DFT results

Formula, Space group, Case, experiment, Theory, Remark, Result
MgHfNiPd, Cmm2, -, -, LDA (VWN), -, DOS within ~0.4 eV of EF 0.606 states/eV per atom
hexagonal NbPdGe, No. 186, -, -, r²SCAN, doubtful, electron-phonon resistivity at 300 K 161.9 μΩ·cm
tetragonal SrCuO₂, -, +1.6% biaxial strain parallel to (001), -, PBEsol, -, lowest zone-center optical phonon frequency (negative if imaginary) 142.8 1/cm
trigonal RbPtO₆Cl, No. 149, [0001] axis strained uniaxially by -1%, -, r²SCAN, -, strain energy per atom 0.299 meV/atom; uniaxial normal stress (compression negative) -0.657 GPa
trigonal Ge₂As₂Te₅, No. 164, -2.4% biaxial strain parallel to (101̄0), -, rVV10, without LO-TO splitting, top zone-centre optical mode 178 1/cm
cubic Ca₃InN, No. 221, -, -, LDA, -, DOS within ~0.2 eV of EF 0.722 states/eV per atom; G_Hill 39.08 GPa; VRH-averaged elastic modulus E 95.27 GPa; elastic stiffness coefficient c11 101.9 GPa; elastic stiffness coefficient c12 33.83 GPa; elastic stiffness coefficient c44 42.87 GPa
tetragonal titanium trialuminide, No. 123, -, -, PBEsol, -, DOS within ~0.2 eV of EF 0.765 states/eV per atom; average electron speed at the Fermi level 3.952 10⁵ m/s; isotropically averaged Drude plasma energy 5.159 eV; Drude ħω_p (ab-plane component) 5.130 eV; Drude ħω_p (c-axis component) 5.216 eV; orientation-averaged ρλ product 9.662 10⁻¹⁶ Ω m²
monoclinic Mg₄Hg₂Se₄TeS, No. 8, -, -, PBEsol, doubtful, "orientationally averaged electronic relative permittivity εr,∞ 6.956; orientationally averaged refractive index in the long-wavelength limit 2.637"
NaZnAsO4, I-4, -, -, SevenNet-l3i5 (machine-learned potential), -, E_form -1.51 eV per atom
rhombohedral CuSiPS, No. 160, constrained to the CuSiAsS lattice, -, B3PW91, -, theoretical band gap 1.45 eV
AgAlSeS, Cc, -, -, r²SCAN, -, E_form -0.83 eV per atom
Ge3SSe2, C2/c, -, -, HSE06, -, E_form -0.14 eV per atom
tetragonal ZnPdCu₂, No. 123, -, -, HSE06, -, DOS within ~0.4 eV of EF 0.202 states/eV per atom; highest zone-center phonon frequency of the computed cell 231.1 1/cm
monoclinic LaO₂, No. 12, -, -, MS2, doubtful: it includes the strain energy of another functional's geometry, E_form -3.12 eV per atom
rhombohedral GaSbO₃, No. 160, P = 1.5 GPa, -, SG4, -, "lowest zone-center optical phonon frequency (negative if imaginary) 175.8 1/cm; orientationally averaged electronic relative permittivity εr,∞ 5.260; orientationally averaged refractive index in the long-wavelength limit 2.293; extraordinary minus ordinary refractive index -0.122"
trigonal Sc₂H₂FBr₃, No. 156, -, -, PET-MAD-S 1.6+D3(BJ) (machine-learned potential), -, elastic stiffness coefficient c44 9.84 GPa; νH 0.260
rhombohedral NaScAg₂Cl₆, No. 146, -, -, HSE06, -, theoretical minimum vertical band gap 4.426 eV
cubic LiPdGa₂, No. 225, -, -, LDA, -, E_form -0.56 eV per atom
rhombohedral PbSiCSn, No. 160, -, -, r²SCAN, -, DOS within ~0.2 eV of EF 0.272 states/eV per atom; average electron speed at the Fermi level 9.580 10⁵ m/s
wurtzite GaAs, P63mc, -, "GaAs (P63mc): highest zone-centre phonon 267 cm⁻¹ (nanostructure, Raman scattering at room temperature)", HSE06, without LO-TO splitting, top zone-centre optical mode 269 1/cm
tetragonal TaPd₆Zn, No. 123, -, -, HSE06, doubtful: it includes the strain energy of another functional's geometry, E_form -0.63 eV per atom
monoclinic Pt₃S₂O₂Te₂, No. 8, -, -, PBEsol, -, transverse sound velocity vt of the polycrystalline aggregate 1.960 km/s; Debye temperature from elastic constants 253.5 K
Ba2AuN, R-3m, -, -, CAM-B3LYP, -, theoretical minimum vertical band gap 3.915 eV
monoclinic CaZrHf₂O₇, No. 5, "under biaxial strain of +2% in the (001) plane, other dimensions fixed", -, revM06, -, theoretical minimum vertical band gap 7.732 eV